When AuInGa2 (P4/mmm, #123) is calculated with PET-OMat-S (machine-learned potential), the shear modulus (Hill average) is 5.13 GPa, the Young's modulus (Hill average) is 14.82 GPa, the elastic constant C11 is 51.07 GPa, the elastic constant C12 is 47.43 GPa, the elastic constant C13 is 31.60 GPa and the elastic constant C33 is 73.10 GPa.
We ran PBEsol+DMFT on CdCu2ZnO4 (P-42m, #111) and found that its largest lasting moment of a d shell in the paramagnet is 0.872 μB and its largest instantaneous moment of a d shell is 0.947 μB.
We ran HSEsol on Sc2ZnAl (P4/mmm, #123) and found that its bulk modulus is 85 GPa.
When Li2Ta2SeS3 (P3m1, #156) (under uniaxial strain of -1.5% in the [1-100] direction) is calculated with PBEsol, the volume is 15.7 Å³ per atom.
When CrWCu8 (P2/m, #10) is calculated with r2SCAN, the volume is 12.0 Å³ per atom.
When BaZn2InSn (I-4m2, #119) (lattice fixed to that of BaAu2InSn) is calculated with PBEsol, the density of states within about 0.2 eV of the Fermi level is 0.388 states/eV per atom, the Drude plasma energy (mean over directions) is 4.952 eV, the Drude plasma energy (in the basal plane) is 5.558 eV, the Drude plasma energy (along c) is 3.432 eV, the resistivity times mean free path, ρλ (mean over directions) is 16.54 10⁻¹⁶ Ω m² and the resistivity times mean free path, ρλ (in the basal plane) is 13.71 10⁻¹⁶ Ω m².
When Sb2SSe2 (C2/m, #12) is calculated with TPSSh, the calculated band gap is 0.32 eV. In experiments on Sb2SSe2 (alloy, Pnma), the band gap is 1.25 eV (nanostructure, optical absorption).
We ran PBEsol on rock-salt CsF and found that its calculated band gap is 5.41 eV. In the lab, it shows a band gap of 9.9 eV (rocksalt).